{"compound": "orthorhombic ordered K0.5Li2.5H2At", "space_group": "No. 21", "method": "PBEsol", "remark": "without LO-TO splitting", "maximum zone-center phonon frequency (no LO-TO splitting) [cm-1]": 901}
{"compound": "orthorhombic BaPdSi3", "space_group": "No. 42", "method": "HISS", "volume [Å³ per atom]": 19.6}
{"compound": "tetragonal Sc3Pd2Ni", "space_group": "No. 123", "method": "HSE06", "compression modulus [GPa]": 115}
{"compound": "tetragonal MgSn4SeTe4", "space_group": "No. 107", "method": "PET-OMat-S (machine-learned potential)", "remark": "without LO-TO splitting", "maximum zone-center phonon frequency (no LO-TO splitting) [cm-1]": 191}
{"compound": "monoclinic CdAsO2Cl", "space_group": "No. 11", "method": "HSE06", "calculated Eg^dir [eV]": 3.959}
{"compound": "monoclinic Sr6S5", "space_group": "No. 12", "method": "HSE06", "calculated band gap [eV]": 0.73}
{"compound": "trigonal Al6AsN5", "space_group": "No. 157", "method": "LDA", "enthalpy of mixing ΔH_mix from the P63mc end members AlN and AlAs [meV/atom]": 158.2}
{"compound": "tetragonal AgInSn2", "space_group": "No. 123", "method": "HSEsol", "lowest zone-center optical phonon frequency (negative if imaginary) [cm-1]": 33.76}
{"compound": "orthorhombic CrCu5", "space_group": "No. 65", "method": "PBEsol", "remark": "not the ground state", "compression modulus [GPa]": 154}
{"compound": "tetragonal ordered Si1.5Ge0.5C", "space_group": "No. 119", "system": "(100) biaxial strain, ε = +1.5%", "method": "HSE06", "density of states N(E) averaged over approximately EF ± 0.2 eV [states/eV per atom]": 0.109, "strain energy [meV/atom]": 1.900, "average in-plane stress (σxx + σyy)/2 (tensile > 0) [GPa]": 3.007}
{"compound": "Cd6Si2N", "space_group": "Fm-3m", "method": "r2SCAN", "calculated band gap [eV]": 0.00}
{"compound": "WRh2Al", "space_group": "I4/mmm", "method": "HSE06", "density of states N(E) averaged over approximately EF ± 0.2 eV [states/eV per atom]": 0.739, "mean Fermi velocity ⟨vF⟩ [10⁵ m/s]": 3.342}
{"compound": "Ga2H2IBr3", "space_group": "P3m1", "method": "optB88-vdW", "density of states N(E) averaged over approximately EF ± 0.2 eV [states/eV per atom]": 0.547}
{"compound": "rhombohedral HgAl4Sb4S", "space_group": "No. 160", "method": "HSE06", "formation enthalpy [eV/atom]": -0.33}
{"compound": "cubic Y3AlN", "space_group": "No. 221", "system": "(111) biaxial strain, ε = -1.6%", "method": "TM", "volume [Å³ per atom]": 20.9}
{"compound": "monoclinic MgHg2S3", "space_group": "No. 9", "system": "+3.6% strain along [010], no Poisson relaxation", "method": "r2SCAN", "strain energy [meV/atom]": 8.544, "uniaxial stress (tension positive) [GPa]": 3.015}
{"compound": "Ru3Mo3Al2", "space_group": "R32", "method": "mBEEF", "volume [Å³ per atom]": 14.3}
{"compound": "fluorite-type PtAl2", "system": "+1.2% strain applied along the [111] axis", "method": "PBEsol", "density of states N(E) averaged over approximately EF ± 0.2 eV [states/eV per atom]": 0.395, "mean Fermi velocity ⟨vF⟩ [10⁵ m/s]": 9.884, "strain energy [meV/atom]": 1.081, "uniaxial stress (tension positive) [GPa]": 1.643}
{"compound": "Hf3Si", "space_group": "Pm-3m", "method": "PBEsol", "formation enthalpy [eV/atom]": -0.34}
{"compound": "Zn3InAlSeS5", "space_group": "R3", "method": "PBEsol", "εs": 9.4}
{"compound": "L12 Au3Cu", "system": "(110) biaxial strain, ε = +2%", "method": "r2SCAN", "remark": "doubtful: the k-mesh, or the interpolation on it, may be too coarse", "density of states N(E) averaged over approximately EF ± 0.2 eV [states/eV per atom]": 0.316, "mean Fermi velocity ⟨vF⟩ [10⁵ m/s]": 9.149}
{"compound": "monoclinic InBiSb2Se2Te4", "space_group": "No. 6", "method": "HISS", "calculated Eg^dir [eV]": 0.966}
{"compound": "rhombohedral Co2NiGe2", "space_group": "No. 160", "method": "r2SCAN", "remark": "without LO-TO splitting", "maximum zone-center phonon frequency (no LO-TO splitting) [cm-1]": 280}
{"compound": "hexagonal VSi2", "system": "(11-20) biaxial strain, ε = -1%", "method": "SCAN", "volume [Å³ per atom]": 12.3, "experiment": "unstrained VSi2 (P6422): volume = 12.82 Å³/atom (diffraction)"}